First-principles data

Compound  Symmetry  Case  Theory  Remark  Result  lab value
YAlO3  I4/mcm  -  TPSS  -  V/N 10.1 Å3/atom  YAlO3 (P63/mmc): volume = 12.34 Å³/atom (diffraction)
LiAlH4  I41/a  +1% uniaxial strain along [001]  PBEsol  -  CBM effective mass 0.49 m0  -
LuH₃O₃  P6₃  biaxially strained by +3% in the (112̄0) plane  PBEsol  -  hole effective mass (harmonic mean over directions) 1.063 m0; strain energy 6.650 meV per atom; half-trace of the in-plane stress tensor (compression negative) 4.776 GPa  -
Co₃NiSi₈  Cmmm  under 5 GPa  PBE  -  D(E) averaged from about 0.4 eV below to about 0.4 eV above EF 0.249 states/eV per atom  -
SnGeSi₂O₈  P2/m  biaxially strained by +0.75% in the (001) plane  LDA  -  hole effective mass (harmonic mean over directions) 1.330 m0  -
La₂YLuO₆  P3m1  biaxially strained by -1% in the (0001) plane  PBE  -  V/N 14.7 Å3/atom  -
BeSc₂P₂S  P6̄m2  -  r²SCAN  -  V/N 21.3 Å3/atom  -
fluorite CaF₂  -  +3% strain along the [001] axis, no transverse cell relaxation  PBEsol  without LO-TO splitting  highest-frequency Γ mode without LO–TO splitting 314 cm⁻¹  unstrained CaF2 (fluorite, Fm-3m): highest zone-centre phonon = 320 cm⁻¹ (Raman spectroscopy)
Sr₄TiV₃O₁₂  C2/m  -  PBE+U  -  V/N 12.1 Å3/atom  -
Na6Cl5Br  Cmmm  -  SevenNet-l3i5 (machine-learned potential)  -  V/N 23.8 Å3/atom  -
CsBr  Pm3̄m  at the lattice parameters of TlBr  PBE  -  mean nearest-neighbor separation 3.509 Å; average of the 8 shortest interatomic distances from the Cs site 3.509 Å  -
TiIrAl₂  I4/mmm  -  SevenNet-0 (machine-learned potential)  doubtful  wavenumber of the lowest-lying optical phonon at the Brillouin zone centre (negative if imaginary) -75.93 cm⁻¹  -